With r2SCAN+U, we obtain for rubidium iron fluoride (Rb2FeF4) (I4/mmm) a bulk/shear modulus ratio of 2.38, a longitudinal wave speed cL of 4.04 km/s, a transverse elastic wave velocity vt of 2.10 km/s, an average sound velocity of 2.35 km/s, a Debye temp. of 270 K and a minimum lattice thermal conductivity κ_min of 0.68 W/m·K.
Calculations on ScTaAl2 (P4/mmm) with r²SCAN (remark: metallic, and in good metals electrons carry most of the heat) yield a bulk/shear modulus ratio of 1.52, a longitudinal wave speed cL of 5.80 km/s, a transverse elastic wave velocity vt of 3.43 km/s, an average sound velocity of 3.80 km/s, a Debye temp. of 434 K and a minimum lattice thermal conductivity κ_min of 1.0 W/m·K.
With r²SCAN, we obtain for Nd2Mn3Sb4S12 (P-1) a bulk/shear modulus ratio of 1.67, a longitudinal wave speed cL of 4.04 km/s, a transverse elastic wave velocity vt of 2.33 km/s, an average sound velocity of 2.58 km/s, a Debye temp. of 273 K and a minimum lattice thermal conductivity κ_min of 0.61 W/m·K.
With r2SCAN+rVV10, we obtain for Rb2SiS3 (C2/m) a bulk/shear modulus ratio of 2.27, a longitudinal wave speed cL of 3.45 km/s, a transverse elastic wave velocity vt of 1.82 km/s, an average sound velocity of 2.03 km/s, a Debye temp. of 197 K and a minimum lattice thermal conductivity κ_min of 0.42 W/m·K.
With r²SCAN, we obtain for Ta3Nb4Ru intermetallic (P4/mmm) (remark: metallic, and in good metals electrons carry most of the heat) a bulk/shear modulus ratio of 3.31, a longitudinal wave speed cL of 4.87 km/s, a transverse elastic wave velocity vt of 2.26 km/s, an average sound velocity of 2.54 km/s, a Debye temp. of 292 K and a minimum lattice thermal conductivity κ_min of 0.78 W/m·K.
Calculations on zirconium cobalt nickel silicide (Zr2CoNi3Si4) (P-4m2) with r²SCAN (remark: metallic, and in good metals electrons carry most of the heat) yield a bulk/shear modulus ratio of 2.25, a longitudinal wave speed cL of 6.73 km/s, a transverse elastic wave velocity vt of 3.55 km/s, an average sound velocity of 3.97 km/s, a Debye temp. of 497 K and a minimum lattice thermal conductivity κ_min of 1.4 W/m·K.
Calculations on HfZrZn2Al intermetallic (Amm2) with r²SCAN (remark: metallic, and in good metals electrons carry most of the heat) yield a bulk/shear modulus ratio of 1.61, a longitudinal wave speed cL of 5.15 km/s, a transverse elastic wave velocity vt of 3.00 km/s, an average sound velocity of 3.33 km/s, a Debye temp. of 381 K and a minimum lattice thermal conductivity κ_min of 0.92 W/m·K.
Calculations on Sc4Ni2Al intermetallic (P6_3/mmc) with r²SCAN (remark: metallic, and in good metals electrons carry most of the heat) yield a bulk/shear modulus ratio of 2.45, a longitudinal wave speed cL of 5.69 km/s, a transverse elastic wave velocity vt of 2.93 km/s, an average sound velocity of 3.28 km/s, a Debye temp. of 371 K and a minimum lattice thermal conductivity κ_min of 0.93 W/m·K.
Calculations on Ho8CoGa3 intermetallic (P6_3mc) with r²SCAN (remark: metallic, and in good metals electrons carry most of the heat) yield a bulk/shear modulus ratio of 1.88, a longitudinal wave speed cL of 3.42 km/s, a transverse elastic wave velocity vt of 1.91 km/s, an average sound velocity of 2.13 km/s, a Debye temp. of 219 K and a minimum lattice thermal conductivity κ_min of 0.48 W/m·K.
With r²SCAN, we obtain for strontium gallium phosphide (SrGa2P2) (R-3m) a bulk/shear modulus ratio of 1.35, a longitudinal wave speed cL of 5.56 km/s, a transverse elastic wave velocity vt of 3.39 km/s, an average sound velocity of 3.75 km/s, a Debye temp. of 396 K and a minimum lattice thermal conductivity κ_min of 0.86 W/m·K.
Calculations on CoAu3Zn4 intermetallic (P4/mmm) with r²SCAN (remark: metallic, and in good metals electrons carry most of the heat) yield a bulk/shear modulus ratio of 4.01, a longitudinal wave speed cL of 3.75 km/s, a transverse elastic wave velocity vt of 1.62 km/s, an average sound velocity of 1.83 km/s, a Debye temp. of 222 K and a minimum lattice thermal conductivity κ_min of 0.65 W/m·K.
Calculations on Ca2Cu3AgP4 (P-4m2) with r²SCAN (remark: metallic, and in good metals electrons carry most of the heat) yield a bulk/shear modulus ratio of 2.86, a longitudinal wave speed cL of 5.28 km/s, a transverse elastic wave velocity vt of 2.58 km/s, an average sound velocity of 2.90 km/s, a Debye temp. of 338 K and a minimum lattice thermal conductivity κ_min of 0.89 W/m·K.
With r²SCAN, we obtain for CaSn(PO4)2 (P-3) a bulk/shear modulus ratio of 2.13, a longitudinal wave speed cL of 4.96 km/s, a transverse elastic wave velocity vt of 2.66 km/s, an average sound velocity of 2.97 km/s, a Debye temp. of 385 K and a minimum lattice thermal conductivity κ_min of 1.1 W/m·K.
Calculations on Ti2PtAuAl2 intermetallic (P-6m2) with r²SCAN (remark: metallic, and in good metals electrons carry most of the heat) yield a bulk/shear modulus ratio of 2.32, a longitudinal wave speed cL of 5.09 km/s, a transverse elastic wave velocity vt of 2.67 km/s, an average sound velocity of 2.98 km/s, a Debye temp. of 353 K and a minimum lattice thermal conductivity κ_min of 0.92 W/m·K.
Experiment gives NiBi3 (Pnma) a Debye temperature of 144 K (orthorhombic Pnma, calorimetric, specific heat). Calculations on NiBi3 intermetallic (Pnma) with r2SCAN+rVV10 (remark: metallic, and in good metals electrons carry most of the heat) yield a bulk/shear modulus ratio of 2.89, a longitudinal wave speed cL of 2.30 km/s, a transverse elastic wave velocity vt of 1.12 km/s, an average sound velocity of 1.26 km/s, a Debye temp. of 126 K and a minimum lattice thermal conductivity κ_min of 0.29 W/m·K.
With r²SCAN, we obtain for Zr3PdPtAuZn3 (P-6) (remark: metallic, and in good metals electrons carry most of the heat) a bulk/shear modulus ratio of 3.11, a longitudinal wave speed cL of 4.48 km/s, a transverse elastic wave velocity vt of 2.13 km/s, an average sound velocity of 2.39 km/s, a Debye temp. of 274 K and a minimum lattice thermal conductivity κ_min of 0.72 W/m·K.
Calculations on barium copper vanadium oxide (BaCuV2O7) (Pnma) with r²SCAN yield a bulk/shear modulus ratio of 2.36, a longitudinal wave speed cL of 5.40 km/s, a transverse elastic wave velocity vt of 2.81 km/s, an average sound velocity of 3.15 km/s, a Debye temp. of 388 K and a minimum lattice thermal conductivity κ_min of 1.1 W/m·K.
With r²SCAN, we obtain for CoNi3 intermetallic (P4/mmm) (remark: metallic, and in good metals electrons carry most of the heat) a bulk/shear modulus ratio of 2.17, a longitudinal wave speed cL of 6.22 km/s, a transverse elastic wave velocity vt of 3.32 km/s, an average sound velocity of 3.71 km/s, a Debye temp. of 504 K and a minimum lattice thermal conductivity κ_min of 1.5 W/m·K.
Calculations on cesium tantalum oxide (Cs8Ta6O19) (I4/m) with r²SCAN yield a bulk/shear modulus ratio of 3.19, a longitudinal wave speed cL of 2.55 km/s, a transverse elastic wave velocity vt of 1.20 km/s, an average sound velocity of 1.35 km/s, a Debye temp. of 145 K and a minimum lattice thermal conductivity κ_min of 0.36 W/m·K.
Calculations on Y10Sn4C3 (I4/mmm) with r²SCAN (remark: metallic, and in good metals electrons carry most of the heat) yield a bulk/shear modulus ratio of 1.46, a longitudinal wave speed cL of 5.21 km/s, a transverse elastic wave velocity vt of 3.12 km/s, an average sound velocity of 3.45 km/s, a Debye temp. of 354 K and a minimum lattice thermal conductivity κ_min of 0.75 W/m·K.
Calculations on La9YIn2 intermetallic (P4/mmm) with r²SCAN (remark: metallic, and in good metals electrons carry most of the heat) yield a bulk/shear modulus ratio of 1.66, a longitudinal wave speed cL of 3.00 km/s, a transverse elastic wave velocity vt of 1.74 km/s, an average sound velocity of 1.93 km/s, a Debye temp. of 177 K and a minimum lattice thermal conductivity κ_min of 0.34 W/m·K.
With r2SCAN+U, we obtain for CaFeP4O12 (C2/c) a bulk/shear modulus ratio of 1.74, a longitudinal wave speed cL of 5.69 km/s, a transverse elastic wave velocity vt of 3.24 km/s, an average sound velocity of 3.60 km/s, a Debye temp. of 456 K and a minimum lattice thermal conductivity κ_min of 1.2 W/m·K.
Calculations on Pb(SCN)Cl (Pnma) with r²SCAN yield a bulk/shear modulus ratio of 2.14, a longitudinal wave speed cL of 3.27 km/s, a transverse elastic wave velocity vt of 1.76 km/s, an average sound velocity of 1.96 km/s, a Debye temp. of 211 K and a minimum lattice thermal conductivity κ_min of 0.49 W/m·K.
Calculations on La2Pt3ZnGa4 intermetallic (P-4m2) with r²SCAN (remark: metallic, and in good metals electrons carry most of the heat) yield a bulk/shear modulus ratio of 4.81, a longitudinal wave speed cL of 3.82 km/s, a transverse elastic wave velocity vt of 1.54 km/s, an average sound velocity of 1.74 km/s, a Debye temp. of 192 K and a minimum lattice thermal conductivity κ_min of 0.53 W/m·K.
Calculations on nickel gold fluoride (NiAu2F8) (P2_1/c) with r2SCAN+U yield a bulk/shear modulus ratio of 1.54, a longitudinal wave speed cL of 2.76 km/s, a transverse elastic wave velocity vt of 1.63 km/s, an average sound velocity of 1.81 km/s, a Debye temp. of 224 K and a minimum lattice thermal conductivity κ_min of 0.58 W/m·K.
With r2SCAN+rVV10, we obtain for C4H16Fe3N4Se4 (C2/c) a bulk/shear modulus ratio of 1.85, a longitudinal wave speed cL of 3.56 km/s, a transverse elastic wave velocity vt of 2.00 km/s, an average sound velocity of 2.22 km/s, a Debye temp. of 301 K and a minimum lattice thermal conductivity κ_min of 0.87 W/m·K.
With r²SCAN, we obtain for platinum indium boride (Pt7InB2) (C222) (remark: metallic, and in good metals electrons carry most of the heat) a bulk/shear modulus ratio of 3.68, a longitudinal wave speed cL of 4.28 km/s, a transverse elastic wave velocity vt of 1.91 km/s, an average sound velocity of 2.15 km/s, a Debye temp. of 264 K and a minimum lattice thermal conductivity κ_min of 0.76 W/m·K.
With r²SCAN, we obtain for monoclinic YO(OH) a bulk/shear modulus ratio of 1.92, a longitudinal wave speed cL of 6.55 km/s, a transverse elastic wave velocity vt of 3.63 km/s, an average sound velocity of 4.04 km/s, a Debye temp. of 541 K and a minimum lattice thermal conductivity κ_min of 1.5 W/m·K.
With r2SCAN+U, we obtain for zinc nickel oxide (ZnNi2O4) (I4_1/a) a bulk/shear modulus ratio of 2.75, a longitudinal wave speed cL of 6.89 km/s, a transverse elastic wave velocity vt of 3.41 km/s, an average sound velocity of 3.83 km/s, a Debye temp. of 532 K and a minimum lattice thermal conductivity κ_min of 1.7 W/m·K.
Calculations on Rb2KMoF6 (Fm-3m) with r2SCAN+U yield a bulk/shear modulus ratio of 2.68, a longitudinal wave speed cL of 3.98 km/s, a transverse elastic wave velocity vt of 1.99 km/s, an average sound velocity of 2.23 km/s, a Debye temp. of 250 K and a minimum lattice thermal conductivity κ_min of 0.63 W/m·K.
With r²SCAN, we obtain for hafnium tantalum nitride (Hf3TaN) (Pm-3m) (remark: metallic, and in good metals electrons carry most of the heat) a bulk/shear modulus ratio of 1.72, a longitudinal wave speed cL of 4.75 km/s, a transverse elastic wave velocity vt of 2.72 km/s, an average sound velocity of 3.02 km/s, a Debye temp. of 346 K and a minimum lattice thermal conductivity κ_min of 0.84 W/m·K.
Calculations on Y3Co2Cu intermetallic (P4/mmm) with r²SCAN (remark: metallic, and in good metals electrons carry most of the heat) yield a bulk/shear modulus ratio of 1.75, a longitudinal wave speed cL of 4.59 km/s, a transverse elastic wave velocity vt of 2.61 km/s, an average sound velocity of 2.90 km/s, a Debye temp. of 319 K and a minimum lattice thermal conductivity κ_min of 0.74 W/m·K.